First-principles data

PbFe2O4 (Cc), +2.25% shear strain between [010] and [001] by DFT (LDA) → calculated smallest direct gap 1.563 eV
AlB7N8 (P-6m2, no. 187), under 6 GPa pressure by PBE+D3(BJ) → calculated smallest direct gap 2.064 eV
hexagonal-diamond Ge (P63/mmc), +1.2% biaxial strain in the (0001) plane by hybrid DFT (HSE06) → calculated smallest direct gap 0.176 eV
HfSiO4 (Cmmm, no. 65), [010], [100] shear strain component = +1.5% by GW (G0W0 from PBE) → calculated smallest direct gap 3.850 eV
BiSbTe3, ultrathin sheet by PBE0@PBE → calculated smallest direct gap 1.960 eV
SnGe3Se3Te (Pm, no. 6) by HSE06@PBE → calculated smallest direct gap 0.921 eV
Mg2TiSiO6 (Cm) by HSE03 → calculated smallest direct gap 5.185 eV
SnSi5C6 (Cm, no. 8), -3.6% biaxial strain in (001), no Poisson relaxation by hybrid DFT (HSE06) → calculated smallest direct gap 3.576 eV
LiScAs2O7 (C2, no. 5) by hybrid DFT (HSE06) → calculated smallest direct gap 5.428 eV
BaHfO2S (P4/mmm, no. 123) by GW (G0W0 from PBE) → calculated smallest direct gap 3.517 eV
InBPSb (R3m, no. 160) by PBE+D3(BJ) → calculated smallest direct gap 0.691 eV
Be2YN2Cl (P-6m2, no. 187), fixed Be2ScN2Cl cell by GW (G0W0 from LDA) → calculated smallest direct gap 3.082 eV
CdCl2, ultrathin sheet by HSE06@PBE → calculated smallest direct gap 5.177 eV
YScAlN3 (Imm2) by PBEsol0 → calculated smallest direct gap 2.920 eV
Ag2MgHgAs2S6 (P1), -0.75% uniaxial strain along [100] by HSE06+D3(BJ) → calculated smallest direct gap 2.554 eV
LaScO3 (P2_1/m, no. 11), fixed LaYO3 cell by PW91 → calculated smallest direct gap 4.120 eV; vs lab value: unstrained LaScO3 (Pnma): band gap = 6.0 eV (onset of optical conductivity)